## B₄NP₃ (space group Pmm2, no. 25)
PET-MAD-S 1.6+D3(BJ) (machine-learned potential) results
lowest optical phonon at the zone centre (negative if imaginary): 281.4 cm⁻¹

## brownmillerite-type Sr₂In₂O₅, +0.8% strain applied along the [100] axis
GGA-PBEsol results
volume: 15.5 Å³ per atom
expt.: unstrained Sr2In2O5 (Ima2): volume 15.46 Å³/atom (diffraction)

## rock-salt MgSe
GGA-PBEsol results
hole mass (harmonic mean over directions): 0.344 m_e

## ZrAsBr, sheet, +1% biaxial strain in its plane
GGA-PBE results
remark: doubtful
ionization energy: 6.26 eV